We ran PET-OMAD-S (machine-learned potential) on B2NP (P-4m2) and found that its bulk modulus is 224 GPa.
When FeCu3Co4Mn4Ni4 (I4mm) is calculated with BLYP, the magnetic moment is 1.37 μB per atom.
When ordered In0.75Ga0.25Sb (P3m1) (ε_biax = +1.5% in the (0001) plane) is calculated with DFT (PBEsol), the lattice constant a is 4.595 Å, the lattice constant c is 14.82 Å, the density is 5.523 g/cm³, the mean distance to the nearest neighbour is 2.777 Å, the shortest distance from In to its first shell of neighbours is 2.820 Å and the longest distance from In to its first shell of neighbours is 2.838 Å.
When Sb2Se2Te (R3m) (+3% biaxial strain in the (0001) plane) is calculated with DFT-LDA, the energy relative to the unstrained cell is 12.90 meV/atom and the mean in-plane stress, positive in tension is 2.391 GPa.
When AlCu (P21/m) (ε_biax = -2% in the (010) plane) is calculated with PET-MAD-S 1.6 (machine-learned potential), the energy relative to the unstrained cell is 5.722 meV/atom and the mean in-plane stress, positive in tension is -3.457 GPa.
When ZrTaN2 (P4/mmm) is calculated with SevenNet-0 (machine-learned potential), the volume is 11.6 Å³ per atom.
We ran EAM (force field) on L10 FeNi (P4/mmm) (+2% biaxial strain in the (001) plane) and found that its volume is 10.4 Å³ per atom. When unstrained FeNi (P4/mmm) is measured, the volume is 11.49 Å³/atom (diffraction).
We ran r2SCAN meta-GGA on a two-dimensional structure of BiSbS3 (in-plane strain: +1.6%, biaxial) and found that its calculated band gap is 0.94 eV.
When HfTaSe4 (P2/m) (-2.4% biaxial strain in the (100) plane) is calculated with DFT (PBE), the density of states within about 0.2 eV of the Fermi level is 0.356 states/eV per atom.
We ran DFT (PBE) on InGa2P3 (R3) and found that its electron effective mass is 0.09 electron masses.
We ran DFT (PBEsol) on calcium carbonate (CaCO3) (Pnma) ((001)-plane biaxial strain: +1.6%, cell clamped out of plane) (remark: doubtful) and found that its hole mass (harmonic mean over directions) is 2.750 m_e.
When Mg10TlIn (C2) is calculated with DFT-LDA (remark: doubtful: it includes the strain energy of another functional's geometry), the formation energy is -0.05 eV per atom.